Simulation summary

AlInCO (R3m), at 20 GPa by DFT-r2SCAN => atomic volume 13 Å3/atom
GaP (P6<sub>3</sub>/mmc) by DFT (LDA) => lowest ω<sub>opt</sub>(Γ) (< 0 if imaginary) -131.6 cm^-1
VNbCP (P-6m2) by PET-MAD-S 1.6 (machine-learned potential) (remark: without LO-TO splitting) => highest phonon wavenumber at q = 0 (without LO–TO splitting) 588 cm^-1
TaZn<sub>2</sub> (Fd-3m), +1% uniaxial strain along [111], other dimensions held by r2SCAN+SOC => density of states at the Fermi energy 0.393 states/eV per atom, E(ε) − E(0) 1.393 meV/atom, applied uniaxial stress (σ > 0 for tension) 2.974 GPa
Au<sub>2</sub>BiSbS<sub>4</sub> (Cc), +1% uniaxial strain along [001] by DFT-PBE => first-shell Bi bond distance (max.) 2.908 Å, mean transverse strain ε<sub>trans</sub> -0.262 %
SnWO5 (Pm), at 5 GPa by PET-OMat-S (machine-learned potential) => atomic volume 13 Å3/atom
S (Pm-3m) by PET-OMat-S (machine-learned potential) => longitudinal wave speed c<sub>L</sub> in a polycrystal 6.278 km/s, speed of sound (shear waves, polycrystal) 2.765 km/s, θ<sub>D</sub> from elastic constants 359.8 K [experiment: S (α, orthorhombic, Fddd): Debye temperature 250 K (40 K)]
Cd2SSe (R3m), R3m order with 50% unlike pairs by Stillinger-Weber (force field) => configurational energy relative to the ordered R3m structure containing 25% unlike pairs 0.002 meV/atom
ScNbO<sub>4</sub> (P-4m2) by DFT-PBEsol => directional harmonic mean hole mass ⟨1/m<sub>h</sub>*⟩⁻¹ 1.253 mₑ
PbHgSSe (P4/mmm) by PET-OMat-S (machine-learned potential) => K<sub>0</sub> 49 GPa
LuIn<sub>2</sub>Ge (P4/mmm) by DFT-PBEsol => atomic volume 22 Å3/atom
WAs2 (P6222) by DFT-r2SCAN => crystallographic density D<sub>x</sub> 11.40 g/cm^3, average nearest-neighbor distance 2.704 Å, a 4.712 Å, c 7.582 Å, average nearest-neighbor distance at the 10-coordinate As site 2.781 Å
Hg<sub>4</sub>Cr<sub>2</sub>As<sub>3</sub>I<sub>3</sub> (Pm), +0.75% biaxial strain in the (100) plane by PET-OMat-S (machine-learned potential) => E(ε) − E(0) 0.312 meV/atom, average in-plane normal stress (+ tensile, − compressive) 0.202 GPa
PbSnNCl (R3m) by DFT-PBEsol => formation energy from the elements -0.1 eV per atom
B2 YZn, at 4 GPa by DFT-PBE => computed E<sub>gap</sub> 0.0 eV [experiment: YZn (Pm-3m) at ambient pressure: band gap 0 eV (a metal, no gap)]
MnCd<sub>3</sub> (P4/mmm) by DFT-PBE => a 4.440 Å, c 4.030 Å, crystallographic density D<sub>x</sub> 8.197 g/cm^3, average nearest-neighbor distance 2.998 Å, d<sub>min</sub>(Mn–first shell) 2.998 Å, first-shell Mn bond distance (max.) 3.139 Å
NaAgLi<sub>2</sub>H<sub>8</sub>N<sub>4</sub> (C2), +2.4% uniaxial strain along [001] by DFT-PBEsol => first-shell N bond distance (max.) 1.040 Å, mean transverse strain ε<sub>trans</sub> -0.781 %
Pb<sub>2</sub>InSbO<sub>6</sub> (P4/mmm) by DFT (LDA) => directional harmonic mean hole mass ⟨1/m<sub>h</sub>*⟩⁻¹ 0.646 mₑ
γ-In2S3 (P-3m1), +2% biaxial strain in the (0001) plane by PET-OMat-S+D3(BJ) (machine-learned potential) => atomic volume 23 Å3/atom [experiment: unstrained In2S3 (R-3c): volume 21.83 Å³/atom (diffraction)]
Cu2NiSn (Pm), +0.5% uniaxial strain along [100] by DFT-PBEsol => first-shell Cu bond distance (max.) 2.872 Å, mean transverse strain ε<sub>trans</sub> -0.175 %
CaB<sub>2</sub>SnO<sub>6</sub> (R-3), -1.5% biaxial strain in the (10-10) plane by DFT-PBE => electron band mass 0.72 mₑ
InB<sub>2</sub>N<sub>3</sub>, 2D form, +1.5% uniaxial strain in its plane, at right angles to a shortest lattice vector by DFT-HSE06 => conduction band minimum below the vacuum level 1.6 eV
ordered Sn<sub>0.5</sub>Ge<sub>0.5</sub> (P6<sub>3</sub>mc) by DFT-r2SCAN => C<sub>44</sub> 29.32 GPa, ν (Hill average) 0.230, Vickers hardness H<sub>V</sub> from an empirical formula 5.463 GPa, longitudinal wave speed c<sub>L</sub> in a polycrystal 4.319 km/s, speed of sound (shear waves, polycrystal) 2.558 km/s, θ<sub>D</sub> from elastic constants 275.4 K
HgHfNSb (P3m1) by PET-MAD-S 1.6 (machine-learned potential) (remark: without LO-TO splitting) => highest phonon wavenumber at q = 0 (without LO–TO splitting) 694 cm^-1